Y4ZrCu (space group P4/mmm), on the lattice of Sc4ZrCu; vdW-DF2; calculated bandgap 0.0 eV
AsCrS4 (space group C2/m); r²SCAN+rVV10; N(E) within ~0.2 eV of E_F 0.375 states/eV per atom; spin polarization around the Fermi energy 57.00 %; largest atomic spin magnetic moment 2.644 Bohr magnetons
AgSbSe (space group Pmn21); DFT-PBEsol; bulk modulus B 66 GPa
LaPd2Pt2Ag (space group Imm2); DFT-r2SCAN; heat of formation -0.7 eV atom⁻¹
N (space group P-1), at 2 GPa; DFT (LDA); calculated bandgap 5.6 eV; vs observed: N2 (Pa-3): optical gap 8.5 eV (film, 6 K, VUV absorption)
AsGa2In2N3 (space group Pmm2); HSE03; volume 16 Å³/atom
Cu3Au-type Pt3Sn; DFT-PBEsol (remark: without LO-TO splitting); highest Γ-point phonon frequency 176 cm-1
Ag5Zr (space group P4/mmm); DFT-PBEsol; N(E) within ~0.2 eV of E_F 0.457 states/eV per atom; G_H 34.47 GPa; Young's modulus E in the Hill approximation 94.12 GPa; elastic stiffness coefficient c11 159.0 GPa; elastic stiffness coefficient c12 82.00 GPa; elastic stiffness coefficient c13 104.3 GPa
RuTi4W (space group P4/mmm); TPSS; N(E) within ~0.2 eV of E_F 1.472 states/eV per atom
Li3Te (space group Pm-3m); DFT-r2SCAN; electron-phonon resistivity at 300 K 16 μΩ-cm
GePdSiZr (space group Pmn21); DFT-r2SCAN; heat of formation -0.6 eV atom⁻¹
rhombohedral Sb2Te3, [1-100]–[11-20] shear strain: +2.4%; vdW-DF2; E_strained − E_unstrained 1.421 meV/atom; shear stress τ 0.499 GPa
ordered W0.5Mo0.5Ge2 (space group C2/m); DFT-r2SCAN; crystallographic density D_x 10.49 g/cm^3; avg. NN distance r_NN 2.667 Å; unit-cell parameter a 8.834 Å; unit-cell parameter b 3.321 Å; c-axis lattice parameter 6.642 Å; conventional unit cell angle β 112.1 °
Co7Ge (space group Fm-3m); DFT-r2SCAN; N(E) within ~0.2 eV of E_F 0.681 states/eV per atom; spin polarization around the Fermi energy -48.74 %; largest atomic spin magnetic moment 1.871 Bohr magnetons
OV2 (space group P-3m1), in the unit cell of Ti2O; DFT-r2SCAN; frequency of the lowest Γ-point optical mode (negative values denote imaginary frequencies) -136.0 cm-1
ullmannite-type BiIrSe, in the unit cell of IrBiS; DD-PBE0+SOC; calculated bandgap 0.8 eV